Na6W6O19(SeO3)2 (C2): theory against experiment

Volume: calculated: r²SCAN 13.15 Å³/atom | experiment: 13.12 Å³/atom (298 K, diffraction)